Computed values

| Crystal | Space group | Case | Theory | Remark | Electron affinity [eV] | measured |
|---|---|---|---|---|---|---|
| Sn₃TeSSe₄ | - | two-dimensional (2D) nanosheet | SCAN | doubtful | 5.17 | - |
| BiZn | Pbca | (001) surface plane, 8.5 Å thick layer | PBE | - | 3.86 | - |
| AlInN₂ | Pna2₁ | (010) surface plane, 16.6 Å thick layer | r²SCAN | - | 4.02 | - |
| rock-salt CaSe | Fm-3m | (110) surface plane, 12.5 Å thick layer | r²SCAN | - | 2.30 | CaSe (Fm-3m): electron affinity = 2.32 eV (temperature dependence of conductivity and thermionic emission) |